DFT results

Crystal  Space group  System  experiment  Method  Remark  Result
InGa2Bi3  P3m1, #156  -  -  DFT (PBEsol)  -  lattice parameter a 4.560 Å; c 11.25 Å; ρ 7.221 g cm⁻³; mean NN distance 2.768 Å; minimum first-shell distance around Bi 2.738 Å; longest Bi–X distance (X = first-shell neighbor) 2.901 Å
K3W4O12  Im-3m, #229  external pressure of 16 GPa  -  DFT (PBEsol)  -  lattice parameter a 7.615 Å; ρ 7.856 g cm⁻³; mean NN distance 2.027 Å; minimum first-shell distance around O 1.904 Å; longest O–X distance (X = first-shell neighbor) 1.904 Å; dilatation ΔV/V -5.952 %
Li3Cr3CoO8  C2/m  -  -  PBE+U  -  lattice parameter a 10.11 Å; cell length b 5.871 Å; c 5.907 Å; conventional unit-cell parameter β 124.8 deg
ordered Sn0.5Ge0.5O2  Cmmm, #65  [001] axis strained uniaxially by -1.5%  -  DFT (PBEsol)  -  lattice parameter a 6.498 Å; cell length b 6.587 Å; c 3.008 Å; ρ 6.587 g cm⁻³; mean NN distance 1.930 Å; minimum first-shell distance around Sn 2.020 Å
Co9S8  Fm-3m  -  a = 9.93 Å (X-ray powder diffraction), density 5.22 g/cm³ (cobalt pentlandite, from X-ray cell, natural mineral)  r2SCAN meta-GGA  -  lattice parameter a 9.716 Å; ρ 5.699 g cm⁻³; mean NN distance 2.128 Å; minimum first-shell distance around S 2.080 Å; longest S–X distance (X = first-shell neighbor) 2.320 Å
hcp Cd  -  -  a = 2.979, c = 5.616 Å (hcp, polycrystal, 298 K, powder x-ray diffraction), density 8650 kg/m³ (hcp, 293 K)  DFT (PBEsol)  -  lattice parameter a 3.012 Å; c 5.288 Å; ρ 8.986 g cm⁻³; mean NN distance 3.012 Å; minimum first-shell distance around Cd 3.012 Å; longest Cd–X distance (X = first-shell neighbor) 3.165 Å
Sr2ZrRuO6  P4/mmm, #123  [001] axis strained uniaxially by -0.5%  -  DFT (PBEsol)  -  lattice parameter a 5.695 Å; c 3.977 Å; ρ 5.968 g cm⁻³; mean NN distance 2.147 Å; minimum first-shell distance around Ru 1.969 Å; longest Ru–X distance (X = first-shell neighbor) 1.988 Å
VNbSiN  R3m, #160  external pressure of 6 GPa  -  r2SCAN meta-GGA  -  lattice parameter a 2.941 Å; c 19.49 Å; ρ 6.346 g cm⁻³; mean NN distance 2.179 Å; minimum first-shell distance around V 1.962 Å; longest V–X distance (X = first-shell neighbor) 1.962 Å
BaPbSn2O6  Amm2, #38  -  -  DFT (PBEsol)  -  lattice parameter a 8.205 Å; cell length b 5.802 Å; c 5.839 Å; ρ 8.099 g cm⁻³; mean NN distance 2.162 Å
Mg3CuO4  Pm-3m  -  -  r2SCAN meta-GGA  -  lattice parameter a 4.192 Å; ρ 4.517 g cm⁻³; mean NN distance 2.096 Å; minimum first-shell distance around Cu 2.096 Å; longest Cu–X distance (X = first-shell neighbor) 2.096 Å
MgCdCo4O8  F-43m  -  -  DFT (PBE)  -  lattice parameter a 8.313 Å; ρ 5.785 g cm⁻³; mean NN distance 1.951 Å
TiV2NbO8  Pmmm  at 20 GPa  -  DFT (PBEsol)  -  lattice parameter a 2.870 Å; cell length b 6.344 Å; c 6.393 Å; ρ 5.287 g cm⁻³; mean NN distance 1.902 Å; minimum first-shell distance around V 1.902 Å
IrCo2  P3m1, #156  -  -  DFT (PBE)  -  lattice parameter a 2.644 Å; c 12.29 Å; ρ 13.84 g cm⁻³; mean NN distance 2.528 Å; minimum first-shell distance around Ir 2.588 Å; longest Ir–X distance (X = first-shell neighbor) 2.644 Å
SnSe2  -  sheet  -  DFT (PBE)  -  lattice parameter a 3.869 Å; mean NN distance 2.745 Å; separation of the outermost nuclei along the surface normal 3.192 Å; minimum first-shell distance around Se 2.745 Å; longest Se–X distance (X = first-shell neighbor) 2.745 Å
wurtzite InN  P63mc  -  a = 3.533, c = 5.693 Å (hexagonal), density 6810 kg/m³, or 6.81 g/cm³ (wurtzite, 300 K)  DFT (PBE)  -  lattice parameter a 3.584 Å; c 5.796 Å; ρ 6.634 g cm⁻³; mean NN distance 2.186 Å
Ti2Pt2SSe7  P3m1, #156  -  -  PBE+D3(BJ)  -  lattice parameter a 3.621 Å; c 21.57 Å; ρ 7.258 g cm⁻³; mean NN distance 2.515 Å; minimum first-shell distance around S 2.452 Å; longest S–X distance (X = first-shell neighbor) 2.452 Å
Ga4N3Cl3  -  sheet, -2% uniaxial strain along a shortest lattice vector  -  DFT-LDA  -  lattice parameter a 3.162 Å; cell length b 16.21 Å; mean NN distance 1.937 Å; separation of the outermost nuclei along the surface normal 5.527 Å; minimum first-shell distance around Cl 2.103 Å; longest Cl–X distance (X = first-shell neighbor) 2.270 Å
Ge3N4  P31c, #159  -  a = 8.196, c = 5.93 Å (α), density 5.25 g/cm³ (α)  DFT (PBEsol)  -  lattice parameter a 8.230 Å; c 5.952 Å; ρ 5.212 g cm⁻³; mean NN distance 1.836 Å; minimum first-shell distance around N 1.829 Å; longest N–X distance (X = first-shell neighbor) 1.852 Å
Gd2La5Pt16  I-42m, #121  -  -  PBE+U  -  lattice parameter a 7.823 Å; c 15.54 Å
Fe9Ni3C5  P-62m, #189  -  -  DFT (PBE)  -  lattice parameter a 8.271 Å; c 2.619 Å
Ba3ZrTi2O9  Pmm2, #25  [001] axis strained uniaxially by +1%  -  DFT (PBEsol)  -  lattice parameter a 4.046 Å; cell length b 12.00 Å; c 4.169 Å; ρ 6.096 g cm⁻³; mean NN distance 2.112 Å; minimum first-shell distance around Ti 1.822 Å
RbMnTa2O7  Pmc2_1, #26  -  -  PBE+U  -  lattice parameter a 11.21 Å; cell length b 5.115 Å; c 5.352 Å
CeCo3Ag2  P6/mmm, #191  -  -  DFT (PBEsol)  doubtful  lattice parameter a 5.085 Å; c 4.250 Å; ρ 9.294 g cm⁻³; mean NN distance 2.621 Å
BaFe2Al9  P6/mmm, #191  -1% biaxial strain parallel to (0001)  unstrained BaFe2Al9 (P6/mmm): density 3.64 g/cm³ (single crystal, measured density); unstrained BaFe2Al9 (P6/mmm): a = 8.019, c = 3.935 Å (300 K, neutron powder diffraction)  DFT (PBE)  -  lattice parameter a 7.924 Å; c 3.971 Å; ρ 3.782 g cm⁻³; mean NN distance 2.528 Å; minimum first-shell distance around Fe 2.288 Å; longest Fe–X distance (X = first-shell neighbor) 2.555 Å